First-principles data

At the PBEsol level, zinc metasilicate (R32, No. 155) (+3% uniaxial strain along [11-20]) shows a volume per atom of 9.0 Å^3/atom. Measurements on unstrained ZnSiO3 (C2/c) find a volume of 11.05 Å³/atom (diffraction).

According to PBE, CrWN2 (Pmm2, No. 25) (+2% uniaxial strain along [010]) has a volume per atom of 9.5 Å^3/atom.

According to PBE, ZnHgS2 (P-4m2, No. 115) (-0.75% uniaxial strain along [100]) has a volume per atom of 23.5 Å^3/atom.

According to rev-vdW-DF2, SnSb2Te4 (R-3m, No. 166) has a volume per atom of 32.7 Å^3/atom. Experiment gives it a volume of 31.94 Å³/atom (diffraction).

According to PET-MAD-S 1.6 (machine-learned potential), InGa3N3As (P3m1, No. 156) has a volume per atom of 14.9 Å^3/atom.

At the revPBE level, Al2PSb (R3m) (-3% uniaxial strain along [0001]) shows a volume per atom of 25.2 Å^3/atom.

At the PET-OMat-S (machine-learned potential) level, Ru9Rh (P-6m2, No. 187) (+1.2% biaxial strain in the (0001) plane) shows a volume per atom of 14.0 Å^3/atom.

According to PET-OMAD-S (machine-learned potential), zirconium titanate (Cmmm, No. 65) (+1.6% biaxial strain in the (100) plane) has a volume per atom of 11.8 Å^3/atom.

At the CHGNet 0.3.0 (machine-learned potential) level, HgBa2Ca2Cu3O8 (P4/mmm) (-1.5% biaxial strain in the (100) plane) shows a volume per atom of 14.9 Å^3/atom.

At the r2SCAN level, C3Si5 (Pm, No. 6) shows a volume per atom of 12.5 Å^3/atom.

At the PBEsol level, In2Au2O3S3 (C2) (-2% biaxial strain in the (100) plane) shows a volume per atom of 17.2 Å^3/atom.

At the r2SCAN level, WMo3 (Cmmm, No. 65) (-4.5% uniaxial strain along [010]) shows a volume per atom of 15.5 Å^3/atom.

At the PBE level, Ta5VC6 (P-3m1, No. 164) (+1.5% uniaxial strain along [11-20]) shows a volume per atom of 11.0 Å^3/atom.

According to r2SCAN, Ag2ZnSiH8 (P3m1) has a volume per atom of 14.2 Å^3/atom.

At the PBEsol level, magnesium tantalate (Cmmm, No. 65) shows a volume per atom of 11.5 Å^3/atom. In the lab, MgTa2O6 (P42/mnm) shows a volume of 11.38 Å³/atom (diffraction).

According to PET-MAD-S 1.6 (machine-learned potential), CSi2 (Cm, No. 8) has a volume per atom of 12.9 Å^3/atom.

According to rev-vdW-DF2, Sn2SSe (Pmn2_1, No. 31) (+1.5% biaxial strain in the (010) plane) has a volume per atom of 26.6 Å^3/atom.

At the r2SCAN level, BaSrHfZrO6 (P2/m, No. 10) (at 2 GPa) shows a volume per atom of 14.2 Å^3/atom.

According to PBE, cubic SrF2 (Fm-3m) has a volume per atom of 16.8 Å^3/atom. Measurements on it find a volume of 16.26 Å³/atom (diffraction).

At the PBE level, InGaScAlO6 (R3) (+3% uniaxial strain along [0001]) shows a volume per atom of 11.1 Å^3/atom.

At the PBEsol level, GeSb2S4 (I-4m2, No. 119) (at 1 GPa) shows a volume per atom of 22.1 Å^3/atom.

According to PBE+U, Ba5SrMn6O18 (P-6m2, No. 187) has a volume per atom of 13.3 Å^3/atom.

According to r2SCAN, Ba3ZrHf2O9 (P4/mmm, No. 123) has a volume per atom of 14.6 Å^3/atom.

At the PET-OMat-S (machine-learned potential) level, Ga4PAs3 (P3m1, No. 156) (at 3 GPa) shows a volume per atom of 22.1 Å^3/atom.

According to PBE, Ti3SiO8 (Cmmm, No. 65) has a volume per atom of 10.0 Å^3/atom.

According to LDA, Ti4ZnSnN2 (P-6m2, No. 187) (-1% biaxial strain in the (0001) plane) has a volume per atom of 12.9 Å^3/atom.

According to optB88-vdW, zirconium diphosphide (P6/mmm, No. 191) has a volume per atom of 16.8 Å^3/atom. When ZrP2 (Pnma) is measured, the volume is 16.69 Å³/atom (diffraction).

According to PBE, AgNiSn2 (P-3m1, No. 164) has a volume per atom of 20.4 Å^3/atom.

At the GFN1-xTB (tight binding) level, boron nitride (P6_3/mmc, No. 194) (started as NiAs type) shows a volume per atom of 5.6 Å^3/atom. When BN (F-43m) is measured, the volume is 5.91 Å³/atom (diffraction).

According to WC, Sn4GeSi7 (Cm, No. 8) has a volume per atom of 25.1 Å^3/atom.

According to PBE, B2 CaHg has a volume per atom of 27.5 Å^3/atom.

At the vdW-DF-C09 level, rock-salt SnAs (Fm-3m) shows a volume per atom of 24.2 Å^3/atom.